Calculated properties

Q: What does TM give for AlCr3FeMgO8 in R3m (remark: not the ground state)?
A: The density of states N(E) averaged over approximately EF ± 0.4 eV is 0.197 states/eV per atom, the spin polarization ratio near the Fermi energy is -98.60 % and the largest local magnetic moment (spin contribution) is 3.548 μB.

Task: estimate the HISS result for Ti_{Mo}⁰ in Al2MoTi3 in P-3m1 (54-atom cell).
Answer: density of states N(E) averaged over approximately EF ± 0.4 eV 0.366 states/eV per atom

Q: What does r²SCAN give for Se_{S} in titanium disulphide in I41/amd (1 in 32) (remark: doubtful: the cells may differ in a second way, such as a distortion that only some of them made, so their differences needn't come from the stated change)?
A: The energy of substitution is 0.33 eV.

Q: What does rVV10 give for Al5GaIn2S4Se2Te2 in Cm?
A: The effective mass of electrons is 0.18 m_0.

Q: What does HSE give for YVO3 in Pnma?
A: The calculated bandgap energy is 2.36 eV.
Experimentally, it has a band gap of 1.5 eV (orthorhombic perovskite, G-type spin and C-type orbital order, single crystal, 10 K, reflectivity with Kramers-Kronig analysis).

Q: What does HSE give for the (10-11) facet of Nb6Ni7 in R-3m (4.1 Å film) (remark: doubtful: it includes the strain energy of another functional's geometry)?
A: The surface energy is 2.63 J/m^2.

Task: estimate the HSE result for W substituting for Si in cubic CaSiO3 perovskite in Pm-3m (1 in 8).
Answer: calculated largest spacing between adjacent energy levels near the Fermi level 2.685 eV, calculated E_LUMO − E_HOMO 1.531 eV and net spin magnetisation per cell 2 μB

Task: estimate the rev-vdW-DF2 result for Hf2PtSe6Te2V in Pm.
Answer: magnetic moment 0.10 μB/atom

Q: What does r²SCAN give for the (100) facet of BO2SeY in Cmc21 (11.2 Å film)?
A: The surface energy is 0.46 J/m^2.

Task: estimate the HSE result for Ga substituting for In in In2AsBi in I-42d (1 in 16) (remark: doubtful).
Answer: calculated largest spacing between adjacent energy levels near the Fermi level 0.352 eV and calculated E_LUMO − E_HOMO 0.352 eV

Q: What does r²SCAN+SOC give for Au5Cu4Mg in P4/mmm?
A: The density of states N(E) averaged over approximately EF ± 0.4 eV is 0.282 states/eV per atom.

Task: estimate the optB88-vdW result for the (11-20) facet of AsBaTl in P3m1 (11.5 Å film) (remark: doubtful: it includes the strain energy of another functional's geometry).
Answer: surface energy 0.57 J/m^2

Task: estimate the LDA result for a neutral In-on-Ga antisite in In2GaAlAs4 in P3m1 (32-atom cell, from the pure elements) (remark: doubtful: it includes the strain energy of another functional's geometry).
Answer: energy of formation 0.08 eV

Task: estimate the GGA-PBEsol result for Li substituting for Si in C40 CrSi2 in P6222 (1 in 18) (remark: doubtful).
Answer: energy of substitution 0.96 eV

Task: estimate the SG4 result for v_{Mg}⁰ (14-fold site) in Ag2Mg4PdSn in R-3m (32-atom cell, from the pure elements) (remark: doubtful: it includes the strain energy of another functional's geometry).
Answer: energy of formation 1.24 eV

Q: What does EAM (force field) give for the (100) facet of MoW3 in I4/mmm (6.7 Å film)?
A: The surface energy is 2.46 J/m^2.